DFT results

Task: estimate the DFT-PBEsol result for Al$_3$Ga$_5$N$_8$ [P3m1].
Answer: lattice constant a 3.155 Å and lattice constant c 20.46 Å

Q: What does DFT-r2SCAN give for a bromine atom occupying a selenium lattice site (site 3 of 5) in Hg$_3$Cd$_3$SSe$_5$ [P3m1] (1 out of 15)?
A: The lattice constant a is 4.355 Å, the lattice constant c is 21.33 Å, the mean distance from the doped site to its 4 nearest neighbours is 2.928 Å and the change in volume per atom is 1.648 %.

Q: What does DFT-PBEsol give for VWCN [R3m]?
A: The lattice constant a is 3.011 Å and the lattice constant c is 14.71 Å.

Q: What does r2SCAN+D3(BJ) give for an aluminum atom occupying a tin lattice site in SnSSe [P2$_1$/m] (doped with 12.5% aluminum)?
A: The lattice constant a is 5.914 Å, the lattice constant b is 3.722 Å, the lattice constant c is 6.466 Å, the mean distance from the doped site to its 6 nearest neighbours is 2.522 Å and the change in volume per atom is -4.030 %.

Q: What does DFT-PBEsol give for a tin atom occupying an aluminum lattice site (site 1 of 2) in Al$_2$Ga$_2$InAs$_5$ [Cm] (1 out of 6)?
A: The lattice constant a is 7.133 Å, the lattice constant b is 4.109 Å, the lattice constant c is 16.86 Å, the mean distance from the doped site to its 4 nearest neighbours is 2.664 Å and the change in volume per atom is 2.101 %.

Q: What does DFT-PBE give for a magnesium atom occupying an aluminum lattice site in AlIn$_2$P$_2$As [P3m1] (1 out of 4)?
A: The lattice constant a is 4.150 Å, the lattice constant c is 10.29 Å, the mean distance from the doped site to its 4 nearest neighbours is 2.558 Å and the change in volume per atom is 1.029 %.

Q: What does DFT-PBEsol give for an aluminum atom occupying a magnesium lattice site in ZnMgO$_2$ [Pmn2$_1$] (12.5% Al-doped, biaxial ε$_∥$ = +2% in (001) (parent hex. {0001}))?
A: The lattice constant a is 3.334 Å, the lattice constant b is 5.719 Å, the lattice constant c is 5.061 Å, the mean distance from the doped site to its 4 nearest neighbours is 1.813 Å and the change in volume per atom is 0.529 %.

Task: estimate the PBE+D3(BJ) result for In$_4$Se$_3$S [Cm].
Answer: lattice constant a 16.61 Å, lattice constant b 3.987 Å, lattice constant c 6.902 Å, density 5.343 g/cm³, mean distance to the nearest neighbour 2.609 Å and β of the conventional cell 97.94 °

Task: estimate the DFT-r2SCAN result for FeMnO$_3$ [R3c] (remark: not the ground state).
Answer: lattice constant a 5.048 Å, lattice constant c 13.66 Å, density 5.248 g/cm³, mean distance to the nearest neighbour 1.969 Å and mean distance from Fe to its 6 nearest neighbours 2.066 Å
Experiment gives FeMnO3 (bixbyite, Ia-3) a density of 5.032 g/cm³ (X-ray).

Q: What does DFT-PBEsol give for Zr [Fm-3m]?
A: The lattice constant a is 4.466 Å, the density is 6.805 g/cm³, the mean distance to the nearest neighbour is 3.158 Å and the mean distance from Zr to its 12 nearest neighbours is 3.158 Å.
In the lab, Zr (hexagonal, P63/mmc) shows a density of 6.49 g/cm³.

Q: What does DFT-r2SCAN give for Se substituting for As in rock-salt AlAs [Fm-3m] (1 in 27)?
A: The lattice constant a is 5.262 Å, the mean distance from the doped site to its 6 nearest neighbours is 2.705 Å and the change in volume per atom is 0.242 %.

Task: estimate the DFT-PBE result for Al$_3$As$_2$Sb [P3m1].
Answer: lattice constant a 4.171 Å and lattice constant c 10.23 Å

Task: estimate the DFT-PBE result for Al$_5$In [C2/m] (remark: doubtful: the cells may differ in a second way, such as a distortion that only some of them made, so their differences needn't come from the stated change).
Answer: lattice constant a 5.199 Å, lattice constant b 8.825 Å and lattice constant c 5.093 Å

Task: estimate the DFT-PBEsol result for HfO2 [P42/nmc].
Answer: lattice constant a 3.565 Å, lattice constant c 5.144 Å, density 10.69 g/cm³, mean distance to the nearest neighbour 2.067 Å and shortest distance between two atoms 2.067 Å
Experimentally, HfO2 (phase not stated) has a density of 10.2 g/cm³.

Task: estimate the DFT-PBEsol result for orthorhombic Ba2SiO4 [Pnma].
Answer: lattice constant a 7.458 Å, lattice constant b 5.751 Å and lattice constant c 10.20 Å
As measured, Ba2SiO4 (Pnma) has a = 7.513, b = 5.772, c = 10.225 Å (diffraction, on the paper's own axes).

Q: What does DFT-PBEsol give for MnS [R-3m]?
A: The lattice constant a is 3.573 Å and the lattice constant c is 8.654 Å.

Task: estimate the DFT-PBEsol result for a cadmium atom occupying an aluminum lattice site (site 1 of 3) in Al$_5$Ag$_2$ [R-3m] (doped with 5% cadmium).
Answer: lattice constant a 2.892 Å, lattice constant c 47.69 Å, mean distance from the doped site to its 12 nearest neighbours 2.872 Å and change in volume per atom 1.176 %

Task: estimate the DFT-PBE result for an antimony atom occupying a silicon lattice site in NbYBe$_2$SiGe [P3m1] (doped with 11.1% antimony).
Answer: lattice constant a 3.788 Å, lattice constant c 7.489 Å, mean distance from the doped site to its 3 nearest neighbours 2.328 Å and change in volume per atom 1.252 %

Task: estimate the DFT-PBEsol result for FeMoSi2 [P21].
Answer: lattice constant a 4.650 Å, lattice constant b 4.621 Å, lattice constant c 4.680 Å, density 6.870 g/cm³, mean distance to the nearest neighbour 2.327 Å and β of the conventional cell 91.14 °

Task: estimate the DFT-r2SCAN result for S substituting for F in LiF [Fm-3m] (1 in 27).
Answer: lattice constant a 4.062 Å, mean distance from the doped site to its 6 nearest neighbours 2.255 Å and change in volume per atom 5.458 %

Q: What does DFT-PBEsol give for AlBN$_2$ [P-4m2]?
A: The lattice constant a is 2.796 Å, the lattice constant c is 4.126 Å, the density is 3.389 g/cm³, the mean distance to the nearest neighbour is 1.693 Å and the mean distance from N to its 4 nearest neighbours is 1.743 Å.

Task: estimate the DFT-PBEsol result for a cadmium atom occupying a gallium lattice site in AlGaN$_2$ [Pmn2$_1$] (1 out of 8).
Answer: lattice constant a 3.152 Å, lattice constant b 5.511 Å, lattice constant c 5.144 Å, mean distance from the doped site to its 4 nearest neighbours 2.172 Å and change in volume per atom 2.152 %

Task: estimate the DFT-r2SCAN result for GaIn$_2$SbAs$_2$ [P3m1].
Answer: lattice constant a 4.327 Å and lattice constant c 21.25 Å

Q: What does DFT-PBEsol give for pyrite-type PtP2 [Pa-3]?
A: The lattice constant a is 5.702 Å, the density is 9.211 g/cm³, the mean distance to the nearest neighbour is 2.258 Å and the shortest distance between two atoms is 2.191 Å.
Measurements on it find a = 5.69 Å (C2 (pyrite type), diffraction) and a density of 9.01 g/cm³ (298 K).

Q: What does DFT-PBEsol give for a 2D slab of HfSeTe?
A: The lattice constant a is 3.795 Å and the height between the outermost atoms is 3.336 Å.

Task: estimate the DFT-r2SCAN result for a silicon atom occupying a boron lattice site in calcite-type indium borate [R-3c] (doped with 12.5% silicon).
Answer: lattice constant a 4.903 Å, lattice constant c 15.60 Å, mean distance from the doped site to its 3 nearest neighbours 1.603 Å and change in volume per atom 2.742 %

Task: estimate the DFT-PBE result for a lithium atom occupying a magnesium lattice site in MgCaF$_4$ [Cmmm] (1 out of 4).
Answer: lattice constant a 6.857 Å, lattice constant b 7.175 Å, lattice constant c 3.448 Å, mean distance from the doped site to its 6 nearest neighbours 2.340 Å and change in volume per atom 2.426 %

Task: estimate the DFT-r2SCAN result for Rh$_2$YSi$_2$ [I4/mmm].
Answer: lattice constant a 4.043 Å, lattice constant c 9.948 Å, density 7.167 g/cm³, mean distance to the nearest neighbour 2.531 Å and shortest distance between two atoms 2.387 Å
In the lab, it shows a = 4.018, c = 9.897 Å (powder, X-ray diffraction).

Q: What does DFT-PBE give for Ni substituting for Cu in 2H-CuGaO2 [P63/mmc] (1 in 8)?
A: The lattice constant a is 3.010 Å, the lattice constant c is 11.56 Å, the mean distance from the doped site to its 2 nearest neighbours is 1.877 Å and the change in volume per atom is -0.269 %.

Q: What does DFT-r2SCAN give for a selenium atom occupying a chlorine lattice site (site 2 of 2) in Na$_4$K$_4$AsPCl$_2$ [Pm] (1 out of 4)?
A: The lattice constant a is 8.146 Å, the lattice constant b is 4.713 Å, the lattice constant c is 9.020 Å, the mean distance from the doped site to its 9 nearest neighbours is 3.245 Å and the change in volume per atom is -0.625 %.

Q: What does DFT-PBEsol give for NiPdSi [Cm]?
A: The lattice constant a is 6.304 Å, the lattice constant b is 11.21 Å and the lattice constant c is 3.188 Å.

Task: estimate the r2SCAN+D3(BJ) result for Mo$_3$WS$_8$ [Pmm2].
Answer: lattice constant a 3.169 Å, lattice constant b 12.34 Å and lattice constant c 5.490 Å